First-principles data

Calculations on the (010) surface of monoclinic ordered Ta0.5Nb0.5P (Cm) (8.3 Å slab) with PET-OMat-S (machine-learned potential) yield a surface energy of 2.6 J/m².

Calculations on a neutral O vacancy in cassiterite (O2Sn) (O-rich limit, 24-atom supercell) with MACE-MPA-0 (machine-learned potential) yield a formation energy of 4.4 eV.

Calculations on orthorhombic ordered W0.5Mo0.5N (Pmm2) with DFT-PBE yield a density of states within about 0.4 eV of the Fermi level of 0.520 states/eV per atom.

Calculations on the (111) surface of cubic Li2O (Fm-3m) (16.0 Å slab) with DFT-PBE yield an ionization potential of 3.9 eV.

Calculations on the (010) surface of monoclinic AlAs4GaIn2 (Cm) (6.2 Å slab) with SevenNet-l3i5 (machine-learned potential) yield a surface energy of 0.5 J/m².

Calculations on a neutral Si vacancy (next to 1 Co, 3 Ni and 6 Si) in TiCoNiSi6 (P3m1) (36-atom cell) with DFT-PBEsol yield a mean outward shift of the defect site's first shell of neighbours of -0.016 Å and a largest shift of a host atom of 0.073 Å.

Calculations on the (010) surface of CoNiGeSi (Pmc21) (11.8 Å film) with DFT (r2SCAN) yield a density of states within about 0.2 eV of the Fermi level of 0.349 states/eV per atom.

Calculations on an atomically thin sheet of rhombohedral ordered GaTe0.5Se0.5 (R3m) (1-layer-thick film) with PBEsol+D3(BJ) (remark: doubtful) yield an electron affinity of 3.9 eV.

With optB88-vdW, we obtain for a Nb-on-Ta substitution in hexagonal O4TaW (P-6m2) (1-in-4 replacement) a density of states within about 0.4 eV of the Fermi level of 0.331 states/eV per atom.

With PET-MAD-S 1.6 (machine-learned potential), we obtain for the (0001) surface of rhombohedral ordered Hf0.2Zr0.8Se2 (R-3m) (15.0 Å slab) a surface energy of 0.6 J/m².

Calculations on the (010) surface of monoclinic AlGa3N3P (Cm) (8.3 Å slab) with rev-vdW-DF2 yield an electron affinity of 4.1 eV.

Calculations on a Cl-on-O substitution (4-fold site) in hexagonal FeInO3 (P63/mmc) (16.7% Cl doping) with DFT (LDA) yield a lattice constant a of 3.326 Å, a lattice constant c of 13.18 Å, a mean distance from the doped site to its nearest neighbour of 2.660 Å and a change in volume per atom of 16.62 %.

With HSE06@PBE, we obtain for the (10-10) surface of hexagonal ordered Sn0.5Si0.5C (P63mc) (5.8 Å slab) an ionization potential of 5.1 eV.

Calculations on the (010) surface of YTlBr4 (Cmmm) (15.7 Å film) with DFT-PBEsol yield a theoretical smallest direct gap of 2.794 eV.

Calculations on the (11-20) surface of rhombohedral As3Cd4Cs (R-3m) (9.0 Å slab) with DFT-PBEsol yield a surface energy of 0.4 J/m².

Calculations on seifertite (SiO2) (Pbcn) with rSCAN (remark: doubtful: it includes the strain energy of another functional's geometry) yield a formation energy of -2.8 eV per atom. Experimentally, SiO2 (c II, P3121) has a formation enthalpy of -910.7 kJ/mol (298.15 K, crystalline form stable below 848 K).

With DFT-PBE, we obtain for the (010) surface of HfZrSi2 (Pmc21) (15.9 Å film) a work function of 3.9 eV.

Calculations on orthorhombic O4TiV (Cmmm) with DFT-PBE yield a volume of 10 Å³ per atom.

With DFT-PBE, we obtain for the (001) surface of B27-BTi (6.8 Å slab) (remark: doubtful: it includes the strain energy of another functional's geometry) a surface energy of 3.1 J/m².

With DFT-PBE, we obtain for a Bi-on-Se substitution (site 2 of 4) in monoclinic ordered CdS0.5Se0.5 (Pm) (1-in-8 replacement) a lattice constant a of 7.047 Å, a lattice constant b of 4.253 Å, a lattice constant c of 15.12 Å, a mean distance from the doped site to its 4 nearest neighbours of 2.855 Å and a change in volume per atom of 1.764 %.

Calculations on a sheet of 2H-NbS2 (P63/mmc) (1 layer) with rVV10 yield a work function of 6.2 eV.

With DFT (LDA), we obtain for the (010) surface of orthorhombic InSe (Pnnm) (11.1 Å slab) a work function of 4.5 eV. In the lab, InSe (R3m) shows a work function of 4.5 eV ((001) face, XPS secondary-electron cutoff).

With HSE06@PBE, we obtain for an atomically thin sheet of monoclinic ordered W0.5Mo0.5S2 (Pm) (1-layer-thick film) an electron affinity of 3.6 eV.

With RPBE, we obtain for the (11-20) surface of trigonal AsGaInN (P3m1) (3.6 Å slab) (remark: doubtful: it includes the strain energy of another functional's geometry) a surface energy of -0.2 J/m².

Calculations on the (001) surface of tetragonal C2Mg (I4/mmm) (5.6 Å slab) with DFT-PBE yield a surface energy of 1.0 J/m².

Calculations on the (11-20) surface of hexagonal ordered Na0.75Li0.25S (P-6m2) (10.8 Å slab) with PET-OMAD-S (machine-learned potential) yield a surface energy of 0.4 J/m².

Calculations on a Sb-on-S substitution (site 4 of 5) in a sheet of MoNb2S10W2 (1-in-20 replacement) with DFT-PBEsol yield a substitution energy of 2.4 eV.

Calculations on an atomically thin sheet of monoclinic ordered Hf0.5Zr0.5Se2 (P21/m) (2-layer slab) with PBE+D3(BJ) yield a cleavage energy of 0.5 J/m².

With DFT-PBEsol, we obtain for PtNiGe2 (P21/m) a volume of 15 Å³ per atom.

With PBE0@PBE, we obtain for a neutral O vacancy (site 2 of 8) in monoclinic GeO16Si6Sn (C2) (24-site supercell) a theoretical widest gap near the Fermi level of 5.940 eV and a theoretical gap between filled and empty levels of 5.940 eV.

With PET-OMAD-S (machine-learned potential), we obtain for monoclinic AsGa3InN3 (Cm) a bulk modulus of 88 GPa.

Calculations on the (100) surface of NaFeAs (P4/nmm) (7.7 Å film) with DFT (r2SCAN) (remark: doubtful) yield a work function of 3.1 eV. Experiment gives NaFeAs (P4/nmm) a work function of 2.45 eV (on the (001) face, by laser photoemission, on a cleaved crystal).